DFT (PBEsol) run on zincblende beryllium telluride finished: max. Γ phonon freq. (computed cell) = 542.0 cm-1
WC run on Pb4Cd2Se5Te (space group P-3m1) finished: ΔHf = -0.48 eV/atom
optB88-vdW run on TiNbMoCu (space group F-43m), +0.5% biaxial strain in the (001) plane finished: cell volume per atom = 15.8 A^3/atom
MACE-MPA-0 (machine-learned potential) run on Ti3S (space group R-3c, no. 167) finished: ΔHf = -0.59 eV/atom
PET-OMAD-S (machine-learned potential) run on Ag2GaBS4 (space group I-4, no. 82) finished: B0 = 82 GPa
r2SCAN+D3(BJ)-ATM run on CaO2 (calcium peroxide) (space group Pna21, no. 33), -2% biaxial strain in the (001) plane finished: cell volume per atom = 12.0 A^3/atom
rVV10 run on Pb3Zn2Se5 (space group R3m), on the lattice of Pb3Zn2S5 finished: calculated energy band gap = 0.45 eV
DFT (PBEsol) run on La2Ru3Fe (space group R-3m) finished: density = 9.888 g/cc, ⟨dNN⟩ = 2.753 angstrom, cell length a = 5.451 angstrom, unit-cell parameter c = 12.47 angstrom, mean distance between the iron site and the 6 closest atoms = 2.607 angstrom
hybrid DFT (HSE06) run on InGa3P3As (space group Amm2, no. 38) finished: cell length a = 3.976 angstrom, cell length b = 7.963 angstrom, unit-cell parameter c = 11.27 angstrom, density = 4.577 g/cc, ⟨dNN⟩ = 2.397 angstrom, d_min(As–first shell) = 2.469 angstrom
Stillinger-Weber (force field) run on CdHgZn2Te4 (space group P-42m, no. 111) finished: cell volume per atom = 31.0 A^3/atom
DFT (LDA) run on NaFeSe2 (space group I-4m2, no. 119) (remark: not the ground state; doubtful) finished: cell volume per atom = 19.5 A^3/atom
DFT (PBEsol) run on CdZn3Se2STe (space group Cm, no. 8) finished: cell volume per atom = 24.2 A^3/atom
PET-OMat-S (machine-learned potential) run on BaLu2O4 (space group Fd-3m, no. 227) (remark: without LO-TO splitting) finished: highest optical phonon frequency at Γ = 573 cm-1
r2SCAN+SOC run on TaNbMo2P4 (space group Amm2) finished: ΔHf = -0.85 eV/atom
DFT (PBEsol) run on CaCoSn (space group P4/nmm, no. 129) finished: C13 = 37.10 GPa, C33 = 90.72 GPa, C44 = 20.58 GPa, largest local magnetic moment (spin contribution) = 0.575 μB, Voigt-Reuss-Hill Poisson ratio ν_VRH = 0.279, longitudinal wave speed cL in a polycrystal = 4.148 km/s
SevenNet-0 (machine-learned potential) run on TiTaNbIr (space group F-43m, no. 216) finished: VRH shear modulus G = 23.90 GPa, Young's modulus (Voigt–Reuss–Hill average) = 69.38 GPa, C11 = 257.7 GPa, C12 = 227.7 GPa, C44 = 32.63 GPa, Voigt-Reuss-Hill Poisson ratio ν_VRH = 0.451
DFT (r2SCAN) run on Zr2PdSi2 (space group Immm) finished: cell length a = 3.809 angstrom, cell length b = 5.406 angstrom, unit-cell parameter c = 8.250 angstrom, density = 6.746 g/cc, ⟨dNN⟩ = 2.557 angstrom
DFT (r2SCAN) run on Y2TiRh3 (space group P4/mmm, no. 123), on the lattice of Sc2TiRh3 finished: electrical resistivity at 300 K = 30.4 μΩ-cm
DFT (PBEsol) run on Cu4Hg2SiGeS8 (space group Pm, no. 6), -1% uniaxial strain along [100] finished: minimum optical phonon frequency ω_min at the Γ point (imaginary modes negative) = 32.00 cm-1
DFT (PBEsol) run on Lu2TeSeH2 (space group P-6m2, no. 187), 1 + 1 superlattice (remark: doubtful) finished: direction-averaged optical dielectric constant = 10.82, isotropically averaged refractive index n(λ → ∞) = 3.290
DFT (PBEsol) run on MoSiSb (space group I4mm, no. 107) finished: ρ0λ averaged over transport directions = 10.09 10⁻¹⁶ Ω m², ab-plane ρ × λ = 11.33 10⁻¹⁶ Ω m², ρλ along the c-axis = 8.272 10⁻¹⁶ Ω m², Voigt-Reuss-Hill Poisson ratio ν_VRH = 0.248, longitudinal wave speed cL in a polycrystal = 5.646 km/s, transverse acoustic velocity vT in polycrystalline form = 3.269 km/s
hybrid DFT (HSE06) run on LaRhAs (space group P63/mmc, no. 194) finished: cell volume per atom = 21.8 A^3/atom; vs expt.: LaRhAs (I41md): volume = 21.84 Å³/atom (diffraction)
hybrid DFT (HSE06) run on NiCoS2 (space group P-4m2, no. 115) (remark: not the ground state; doubtful: it includes the strain energy of another functional's geometry) finished: ΔHf = -0.30 eV/atom
HSE06+D3(BJ) run on PS2 (space group C2) finished: calculated energy band gap = 2.67 eV